DFT results

Task: estimate the DFT (LDA) result for the Ge_Al defect (next to 4 Ag and 8 Al) in Al3AgNi (I4mm) (substituted fraction x = 1/15).
Answer: density of states within about 0.4 eV of the Fermi level 0.403 states/eV per atom

Task: estimate the DFT-PBEsol result for the Cu_Co defect in CoLaAs2 (C2/m) (substituted fraction x = 1/8) (remark: doubtful).
Answer: net spin moment of the cell 3.584 μB

Task: estimate the DFT-HSE06 result for the (100) surface of CuPd2Sc (I4/mmm) (slab thickness = 10.1 Å).
Answer: work function 3.75 eV

Q: What does DFT-PBEsol give for a neutral Rh-on-Zr antisite in Zr3IrRhAuZn3 (P3) (27-atom cell)?
A: The density of states within about 0.4 eV of the Fermi level is 0.573 states/eV per atom.

Task: estimate the DFT-HSE06 result for the Zn_Sn defect in SnIr (P-3m1) (substituted fraction x = 1/18) (remark: doubtful: it includes the strain energy of another functional's geometry).
Answer: substitution energy 1.44 eV

Task: estimate the DFT-PBEsol result for the (101) surface of anatase TiO2 (I41/amd) (7.0 Å film).
Answer: ionization energy 7.67 eV
Experimentally, the (101) surface of TiO2 (I41/amd) has an ionisation energy of 8.07 eV ((101) face, photoelectron spectroscopy).

Q: What does HSE06+D3(BJ) give for the P_S defect (site 1 of 7) in Zr2Hf2S7Se (P3m1) (substituted fraction x = 1/28) (remark: doubtful: a hybrid seldom loses a moment, so this one has probably kept a false state from its start)?
A: The calculated widest gap near the Fermi level is 1.056 eV, the calculated gap between filled and empty levels is 0.000 eV, the net spin moment of the cell is 0.000 μB and the largest spin moment on one atom is 0.000 μB.

Q: What does BEEF-vdW give for Mg substituting for Sb in Ag5SbS4 (Cmc21) (1 in 4)?
A: The calculated widest gap near the Fermi level is 0.728 eV and the calculated gap between filled and empty levels is 0.000 eV.
When undoped Ag5SbS4 (stephanite, Cmc21) is measured, the band gap is 1.6 eV.

Q: What does SCAN+rVV10 give for the (100) surface of CrTa4 (I4/m) (slab thickness = 7.2 Å)?
A: The work function is 4.06 eV.

Q: What does TM give for the (010) surface of Nb2HfP (Cmcm) (slab thickness = 4.9 Å) (remark: doubtful)?
A: The density of states within about 0.2 eV of the Fermi level is 1.103 states/eV per atom.

Task: estimate the DFT-PBEsol result for the (11-20) surface of lithium niobite (R3m) (slab thickness = 10.1 Å).
Answer: electron affinity 2.80 eV

Q: What does optB88-vdW give for the (110) surface of Hf4CN (I4_1md) (slab thickness = 10.7 Å)?
A: The work function is 3.38 eV.

Task: estimate the DFT-HSE06 result for the Al_Mn defect in rhombohedral lanthanum cobalt manganese oxide (substituted fraction x = 1/4) (remark: doubtful: the cell isn't fully relaxed).
Answer: density of states within about 0.4 eV of the Fermi level 0.000 states/eV per atom, net spin moment of the cell 22 μB and largest spin moment on one atom 3.122 μB

Task: estimate the DFT-r2SCAN result for the neutral Sb_Sc defect (5-fold site) in ZrSc3Sb2 (P-4m2) (periodic cell with 24 atoms).
Answer: density of states within about 0.4 eV of the Fermi level 0.796 states/eV per atom

Task: estimate the DFT (LDA) result for the (001) surface of cubic palladium diselenide (slab thickness = 12.5 Å) (remark: doubtful).
Answer: density of states within about 0.2 eV of the Fermi level 0.488 states/eV per atom

Task: estimate the DFT-PBEsol result for the Sc_Hf defect in hafnium disilicide (C2/c) (substituted fraction x = 1/10).
Answer: substitution energy -0.15 eV

Task: estimate the EAM (force field) result for Al4Co3 (R-3m).
Answer: lowest optical phonon at the zone centre (negative if imaginary) 146.0 cm⁻¹

Task: estimate the rev-vdW-DF2 result for MgCa4 (I4/m).
Answer: density of states within about 0.2 eV of the Fermi level 1.222 states/eV per atom

Task: estimate the DFT-HSE06 result for Ir4As4Te3Se (R3).
Answer: median energy of the optical transitions 4.680 eV and energy of mixing from IrAsTe and IrAsSe in the P213 structure 20.74 meV/atom

Task: estimate the PET-OMAD-S (machine-learned potential) result for RbKMg2BiSb (Imm2).
Answer: bulk modulus 20 GPa

Q: What does DFT-r2SCAN give for a neutral Ni-on-Cr antisite in CrNi9Cu2 (P4/mmm) (48-atom cell, from the pure elements)?
A: The defect formation energy is 0.09 eV.

Task: estimate the DFT-PBEsol result for the Cd_Sb defect in CuBaSbSe3 (P-1) (substituted fraction x = 1/6).
Answer: substitution energy -0.51 eV

Task: estimate the GAM result for Sb substituting for As (site 1 of 2) in a sheet of As3Se4 (1 in 12).
Answer: work function 4.29 eV

Q: What does DFT-HSE06 give for W3Zr2HfN6 (P3)?
A: The calculated band gap is 0.00 eV.

Q: What does DFT-HSE06 give for the Cd_Mg defect in Pd9MoMg2 (P4/mmm) (substituted fraction x = 1/8)?
A: The density of states within about 0.4 eV of the Fermi level is 0.445 states/eV per atom.

Q: What does DFT-r2SCAN give for the (001) surface of Nb2Ti3C2N3 (I4/mmm) (slab thickness = 10.8 Å) (remark: doubtful)?
A: The work function is 3.90 eV.

Q: What does DFT-PBEsol give for the neutral Mn_V defect in Mn3V2Ta (P4/mmm) (24-atom supercell, referenced to the pure elements)?
A: The defect formation energy is 1.05 eV.

Q: What does r2SCAN+D3(BJ) give for the (11-20) surface of Pd3Mg2Sb (P-3m1) (slab thickness = 9.1 Å)?
A: The work function is 4.13 eV.

Task: estimate the DFT-PBEsol result for the neutral Ta_Nb defect in W3NbTa2 (Cmmm) (36-atom supercell, referenced to the pure elements).
Answer: defect formation energy -0.10 eV

Task: estimate the DFT (LDA) result for the neutral V_I defect (next to 2 Ga and 1 Y) in GaYI4 (C2/m) (36-atom supercell, referenced to the pure elements) (remark: doubtful: it includes the strain energy of another functional's geometry).
Answer: defect formation energy 3.17 eV

Q: What does DFT-HSE06 give for the As_Si defect (site 8 of 10) in SnSi5 (P1) (substituted fraction x = 1/30) (remark: doubtful: the k-mesh, or the interpolation on it, may be too coarse)?
A: The calculated widest gap near the Fermi level is 0.505 eV.

Task: estimate the DFT-PBEsol result for a neutral N vacancy (site 4 of 6) in ScAl2N3 (P3m1) (48-atom cell) (remark: doubtful).
Answer: net spin moment of the cell 0.125 μB and largest spin moment on one atom 0.013 μB